Formula; Symmetry; System; Theory; Remark; Result; experimental value
Ba4SrSn5O15; P4/mmm; -; LAK; doubtful: it includes the strain energy of another functional's geometry; energy of formation -2.5 eV/atom; -
cubic cesium hexafluorosilicate (Cs2SiF6); Fm-3m; under an applied pressure of 5 GPa; PBEsol; without LO-TO splitting; top optical phonon 724 cm-1; -
trigonal BaSr2Ti3O9; P-3m1; +2% biaxial strain parallel to (11-20), zero out-of-plane strain; PBEsol; -; "mean distance to the nearest neighbour 2.140 Å; shortest distance from Sr to its first shell of neighbours 2.769 Å; longest distance from Sr to its first shell of neighbours 2.843 Å"; -
cubic calcium titanate; -; -; r²SCAN; -; volume 11 Å³/atom; CaTiO3 (Pnma): volume 11.18 Å³/atom (298 K, diffraction)
Ge2SiN4; P21/m; +2.4% biaxial strain in the (001) plane, other dimensions held; PBEsol; -; calculated band gap 2.6 eV; -
rhombohedral GaSc3O6; R-3; under an applied pressure of 12 GPa; r²SCAN; without LO-TO splitting; top optical phonon 733 cm-1; -
monoclinic BeZn3Te4; Cm; +1% [001] uniaxial strain; PBE; -; "energy relative to the unstrained cell 0.560 meV/atom; uniaxial stress, positive in tension 0.676 GPa"; -
Sr2PdHgO4; P4/mmm; -; PBEsol; -; energy of formation -1.6 eV/atom; -
tetragonal ordered Hf0.5Zr0.5O2; I4_1/a; [110]–[001] shear strain: +3%; PBE; -; calculated band gap 4.3 eV; -
Si5GeN8; Pm; +3% biaxial strain in the (001) plane; PBEsol; -; calculated smallest direct gap 3.796 eV; -
CaHgCl4; -; sheet; HSE06@PBE; -; electron affinity 4.8 eV; -
In6GaNAs6; R3m; -; r²SCAN; -; energy of formation -0.2 eV/atom; -
rhombohedral ordered MgSn0.5Ge0.5O3; R3; -; HSE06; -; calculated band gap 4.6 eV; -
monoclinic ordered W0.125Mo0.875; P2/m; -; revPBE; -; density of states within about 0.2 eV of the Fermi level 0.632 states/eV per atom; -
monoclinic PtNi3Ge2Si2; Pm; -4.5% [001] uniaxial strain; PBE; -; volume 14 Å³/atom; -
monoclinic ordered In0.25Ga0.5Al0.25P; Pm; fixed InGa2AlAs4 cell; PBE; -; hole mass (harmonic mean over directions) 0.116 m_e; -